DFT results

We ran PET-OMat-S (machine-learned potential) on PbSnPCl (R3m) (remark: without LO-TO splitting) and found that its highest optical phonon frequency at Γ is 219 1/cm.
When B2 AlRu (Pm-3m) (-3% uniaxial strain along [111]) is calculated with PBE (remark: without LO-TO splitting), the highest optical phonon frequency at Γ is 356 1/cm.
When WSSe (P-3m1) (+0.75% uniaxial strain along [11-20]) is calculated with CHGNet 0.3.0+D3(BJ) (machine-learned potential) (remark: without LO-TO splitting), the highest optical phonon frequency at Γ is 385 1/cm. As measured, WSSe (Janus 2H-type monolayer, P3m1) has a highest zone-centre phonon of 420 cm⁻¹ (monolayer, 298 K, Raman).
When ordered Ge0.75Si0.25 (P3m1) ((0001) in-plane biaxial strain of -0.75%) is calculated with Tersoff (force field) (remark: without LO-TO splitting), the highest optical phonon frequency at Γ is 435 1/cm.
When In3AsSb2 (Imm2) (at 4 GPa) is calculated with PBEsol (remark: without LO-TO splitting), the highest optical phonon frequency at Γ is 231 1/cm.
We ran LDA on PbHgS2 (P3m1) (remark: without LO-TO splitting) and found that its highest optical phonon frequency at Γ is 278 1/cm.
When YHF (F-43m) (P = 8 GPa) is calculated with r2SCAN (remark: without LO-TO splitting), the highest optical phonon frequency at Γ is 1053 1/cm.
We ran PET-OMat-S (machine-learned potential) on TlGaTe2 (R-3m) (remark: without LO-TO splitting) and found that its highest optical phonon frequency at Γ is 136 1/cm.
When InGaSSe (P3m1) is calculated with MACE-MPA-0+D3(BJ) (machine-learned potential) (remark: without LO-TO splitting), the highest optical phonon frequency at Γ is 301 1/cm.
We ran PET-OMat-S (machine-learned potential) on VTi3Si4 (Pmmm) (remark: without LO-TO splitting) and found that its highest optical phonon frequency at Γ is 398 1/cm.
When PbSiCSn (R3m) is calculated with rVV10 (remark: without LO-TO splitting), the highest optical phonon frequency at Γ is 711 1/cm.
When matlockite (PbFCl) (P4/nmm) (-1.5% biaxial strain in the (001) plane) is calculated with LDA (remark: without LO-TO splitting), the highest optical phonon frequency at Γ is 311 1/cm.
We ran PBEsol on PbGeC2 (P3m1) (remark: without LO-TO splitting) and found that its highest optical phonon frequency at Γ is 727 1/cm.
We ran PBEsol on ordered PtGe0.25Si0.75 (R3m) (remark: without LO-TO splitting) and found that its highest optical phonon frequency at Γ is 340 1/cm.
When Hg2ZnTe3 (C2) ((100) in-plane biaxial strain of -1%) is calculated with PET-OMat-S (machine-learned potential) (remark: without LO-TO splitting), the highest optical phonon frequency at Γ is 185 1/cm.
We ran Stillinger-Weber (force field) on Hg5S3Se2 (R3m) (remark: without LO-TO splitting) and found that its highest optical phonon frequency at Γ is 342 1/cm.
When a sheet of TaWS4 (+3% biaxial strain in its plane) is calculated with PBEsol (remark: without LO-TO splitting), the highest optical phonon frequency at Γ is 393 1/cm.
When HgCl (dimercury dichloride) (I41/amd) is calculated with PBEsol (remark: without LO-TO splitting), the highest optical phonon frequency at Γ is 191 1/cm. Experimentally, HgCl (I4/mmm) has a highest zone-centre phonon of 270 cm⁻¹ (A1g symmetric Hg-Cl stretch, Raman).
When In7PAs6 (R3m) is calculated with SevenNet-0 (machine-learned potential) (remark: without LO-TO splitting), the highest optical phonon frequency at Γ is 292 1/cm.
When WMoSe2Te2 (P-6m2) is calculated with PBE+D3(BJ) (remark: without LO-TO splitting), the highest optical phonon frequency at Γ is 295 1/cm.
We ran PBE on Pd2AgCu (Fm-3m) (remark: without LO-TO splitting) and found that its highest optical phonon frequency at Γ is 192 1/cm.
When Li2Ca2SbAs (Pmm2) is calculated with PBE (remark: without LO-TO splitting), the highest optical phonon frequency at Γ is 434 1/cm.
We ran PBE+D3(BJ) on In2GaN2As (Imm2) (remark: without LO-TO splitting) and found that its highest optical phonon frequency at Γ is 554 1/cm.
We ran PET-OMat-S (machine-learned potential) on ordered Si0.5Ge0.5 (P-3m1) (remark: without LO-TO splitting) and found that its highest optical phonon frequency at Γ is 466 1/cm. When Si0.5Ge0.5 (diamond-type random alloy, Fd-3m) is measured, the highest zone-centre phonon is 490 cm⁻¹ (film, 300 K, Raman scattering).
When B20 cobalt monosilicide (P213) is calculated with GFN1-xTB (tight binding) (remark: without LO-TO splitting), the highest optical phonon frequency at Γ is 411 1/cm. Experiment gives it a highest zone-centre phonon of 420 cm⁻¹ (single crystal, infrared reflectivity).
When HfTiZr2O8 (I-42m) (+1.5% biaxial strain in the (001) plane) is calculated with r2SCAN (remark: without LO-TO splitting), the highest optical phonon frequency at Γ is 731 1/cm.
When alpha-quartz silicon dioxide ((0001) in-plane biaxial strain of +1.5%) is calculated with PBEsol (remark: without LO-TO splitting), the highest optical phonon frequency at Γ is 1145 1/cm. Experiment gives unstrained SiO2 (P3221) a highest zone-centre phonon of 1157 cm⁻¹ (1.5 K, infrared reflectivity fit).
We ran PBE+D3(BJ) on trigonal Se (P3221) (-4.5% uniaxial strain along [1-100]) (remark: without LO-TO splitting) and found that its highest optical phonon frequency at Γ is 202 1/cm. Measurements on unstrained Se (chain-structured selenium, P3121) find a highest zone-centre phonon of 236 cm⁻¹ (powder, Raman spectroscopy).
We ran MACE-MPA-0 (machine-learned potential) on Pt2CdCoO4 (P2/m) (remark: without LO-TO splitting) and found that its highest optical phonon frequency at Γ is 542 1/cm.
When Ba2ZrSnO6 (Fm-3m) is calculated with PBEsol (remark: without LO-TO splitting), the highest optical phonon frequency at Γ is 771 1/cm.
When Sc2O3 (scandium(III) oxide) (R3m) is calculated with PBEsol (remark: without LO-TO splitting), the highest optical phonon frequency at Γ is 620 1/cm. When Sc2O3 (Ia-3) is measured, the highest zone-centre phonon is 669 cm⁻¹ (powder, Raman).
When LiAlO2 (P41212) is calculated with PBEsol (remark: without LO-TO splitting), the highest optical phonon frequency at Γ is 830 1/cm.